DFT results

formula & space group & case & method & remark & result & measured \\
\hline
Ba2SrV2O8 & R-3m & - & SOGGA & - & electron effective mass 1.74 electron masses & - \\
Co5GaC2 & Immm & biaxially strained by +1% in the (001) plane & GGA-PBEsol & - & longest distance from C to its first shell of neighbours 2.110 Å; strain normal to the (001) plane -1.240 % & - \\
Sc3FeO6 & Cmc21 & magnetic ordering: ferromagnetic & GGA-PBEsol & - & magnetic moment 0.50 μB per atom & - \\
Ni5Ge & Cmme & magnetic ordering: ferromagnetic & optPBE-vdW & - & density of states within about 0.4 eV of the Fermi level 1.376 states/eV per atom; spin polarisation near the Fermi level -11.55 %; largest spin moment on one atom 0.174 μB & - \\
La2Al2Pb3Ge & P3m1 & +0.8% strain applied along the [11-20] axis & GGA-PBEsol & - & density of states within about 0.2 eV of the Fermi level 0.550 states/eV per atom; energy relative to the unstrained cell 0.166 meV/atom; uniaxial stress, positive in tension 0.306 GPa & - \\
Pd6HfGe4 & P-6m2 & - & HSE & - & calculated band gap 0.00 eV & - \\
CClN & R3m & - & PET-MAD-S 1.6+D3(BJ) (machine-learned potential) & - & shear modulus (Hill average) 4.32 GPa; Young's modulus (Hill average) 11.43 GPa; elastic constant C11 12.98 GPa; elastic constant C12 6.20 GPa; elastic constant C13 1.45 GPa; elastic constant C33 71.66 GPa & - \\
low-pressure Mg3BN3 & - & - & GGA-PBEsol & - & lattice constant a 3.533 Å; lattice constant c 16.04 Å; density 2.408 g/cm³; mean distance to the nearest neighbour 1.743 Å & a = 3.545, c = 16.035 Å (diffraction), density 2.39 g/cm³ (hexagonal, Mg3BN3(I), low-pressure phase) \\
C7Cl5N & Pc & - & HISS & - & calculated band gap 4.39 eV & - \\
C4H12F4O2Te2Ge2 & P-1 & under an applied pressure of 4.5 GPa & r2SCAN+rVV10+SOC & - & hole mass (harmonic mean over directions) 2.477 m_e & - \\
VW3S4Te4 & P3m1 & - & r2SCAN+rVV10 & - & density of states within about 0.4 eV of the Fermi level 0.398 states/eV per atom; spin polarisation near the Fermi level 4.44 % & - \\
Sr2MnO3 & C2/c & biaxially strained by +1% in the (001) plane & GGA-PBEsol & not the ground state & calculated band gap 0.32 eV & - \\
CoCuAg & I4mm & under an applied pressure of 8 GPa & r²SCAN & - & volume 12.7 Å³ per atom & - \\
ordered Co2Si0.5Ge0.5 & Pmc21 & - & r²SCAN & doubtful & bulk modulus 216 GPa & - \\
Sc2Se2Te & Immm & +0.5% biaxial strain in the (001) plane & HSE & - & volume 27.1 Å³ per atom & - \\
C10H20MgO12 & P-1 & at 0.5 GPa & rVV10 & without LO-TO splitting & highest zone-center phonon 3435 cm⁻¹ & - \\
beta-Bi2O3 & - & biaxially strained by +1% in the (001) plane & WC & - & electron effective mass 0.45 electron masses & - \\
Mn3Al2Si & Cmmm & - & PBEsol+DMFT & - & largest lasting moment of a d shell in the paramagnet 1.985 μB; largest instantaneous moment of a d shell 2.587 μB & - \\
SiCl4 & I-43m & - & HSE06+D3 & - & lattice constant a 7.158 Å; density 1.538 g/cm³; mean distance to the nearest neighbour 2.016 Å; shortest distance from Cl to its first shell of neighbours 2.016 Å; longest distance from Cl to its first shell of neighbours 2.016 Å & SiCl4 (phase not stated): density 1.9 g/cm³ (176 K, solid) \\
Pb2TiO3F2 & P4/nmm & - & HSE & doubtful: two programs disagree under PBEsol & hole mass (harmonic mean over directions) 1.020 m_e & - \\
CdGa4P4S & R3m & +1.5% biaxial strain in the (10-10) plane, other dimensions held & GGA-PBEsol & - & energy relative to the unstrained cell 5.127 meV/atom; mean in-plane stress, positive in tension 2.764 GPa & - \\
MgP4O8 & P-1 & - & r2SCAN+D3(BJ) & - & formation energy -1.57 eV per atom & - \\
Hf2CrSi2 & C2/m & AFM, alternating (010) planes & MS1 & - & magnetic moment 0.00 μB per atom & - \\
GdAgO2 & P63/mmc & - & r2SCANh & - & magnetic moment 1.75 μB per atom & - \\
NbSi2O6 & P-31m & +1.5% strain applied along the [0001] axis & r²SCAN & - & lattice constant a 4.614 Å; lattice constant c 4.500 Å; density 4.905 g/cm³; mean distance to the nearest neighbour 1.813 Å; shortest distance from Nb to its first shell of neighbours 2.081 Å; longest distance from Nb to its first shell of neighbours 2.081 Å & - \\
ilmenite-type ZnSiO3 & R-3 & +2.4% uniaxial strain along [0001] & GGA-PBEsol & - & electron effective mass 0.33 electron masses & - \\
Zr3In & P63/mmc & - & r²SCAN & - & density 7.177 g/cm³; mean distance to the nearest neighbour 3.125 Å; lattice constant a 6.317 Å; lattice constant c 5.202 Å; mean distance from the Zr site to its 12 nearest neighbours 3.170 Å & - \\
VGa2 & P6222 & - & DFT-LDA & - & density of states within about 0.2 eV of the Fermi level 0.881 states/eV per atom & - \\
BeP2 & P21/c & +1% (010) biaxial strain, out-of-plane dimension fixed & GLLB-SC & doubtful & electron effective mass 0.50 electron masses & - \\
GeS2 & I-42d & biaxially strained by +1% in the (100) plane & MS0 & doubtful & hole mass (harmonic mean over directions) 0.759 m_e & - \\
In3BiO7 & Cmcm & - & HSE & doubtful: it includes the strain energy of another functional's geometry & formation energy -1.27 eV per atom & - \\
HfVO4 & I41md & +0.5% uniaxial strain along [100] & GGA-PBEsol & - & magnetic moment 0.17 μB per atom & - \\